DFT-PBEsol predicts that tetragonal zircon BiVO4 (I4_1/amd) (+1.5% (001) biaxial strain) has a strain energy E_s of 3.511 meV per atom and a ⟨σ_∥⟩ (tension positive) of 2.527 GPa.

LC-ωPBE predicts that Au2ZnSiSe4 (I-4) has a V/N of 22.9 Å³/atom.

HISS predicts that Hf2GaSb3 (P-4m2) (at 4.5 GPa) has a calculated E_g of 0.00 eV.

HSE03 predicts that InGeSb (R-3m) has a calculated E_g of 0.00 eV.

MS2 gives the Al-Y-Ga compound AlY4Ga3 (P4/mmm) an electronic DOS in a window of about ±0.2 eV centered on the Fermi energy of 0.408 states/eV per atom.

DFT-PBEsol predicts that MnGaSn (I4mm) (remark: not the ground state) has a magnetic moment per atom of 0.50 μ_B/atom.

MACE-MPA-0 (machine-learned potential) predicts that the niobium vanadium carbide NbV3C4 (Pmmm) has a V/N of 9.6 Å³/atom.

PET-OMat-S (machine-learned potential) predicts that La6SbPSe4 (C2/m) (remark: without LO-TO splitting) has a highest Γ-point phonon frequency of 232 cm⁻¹.

PBEsol+D3 predicts that K2SbO3F (I4mm) has a V/N of 15.2 Å³/atom.

DFT (r2SCAN) gives the hafnium sulfide HfS2 (P2_1/c) (remark: without LO-TO splitting) a highest Γ-point phonon frequency of 405 cm⁻¹. Experimentally, HfS2 (P-3m1) has a highest zone-centre phonon of 338 cm⁻¹ (Raman at room temperature).

DFT (r2SCAN) predicts that CsRbInGaO4 (I-4) has a density ρ of 5.186 g/cc, an average nearest-neighbor distance of 2.156 angstrom, a unit-cell parameter a of 6.054 angstrom, a unit-cell parameter c of 8.157 angstrom, a Ga–neighbour distance averaged over the 4 closest atoms of 1.854 angstrom and an In–neighbour distance averaged over the 4 closest atoms of 2.052 angstrom.

DFT (r2SCAN) gives CuAuGa2S4 (I-4) an electron band mass of 0.13 mₑ.